First-principles data

Calculations on Se4V3 (space group P63/m) with DFT (r2SCAN) yield a mean atomic volume of 21 Å3/atom. Experimentally, Se4V3 (C2/m) has a volume of 18.24 Å³/atom (diffraction).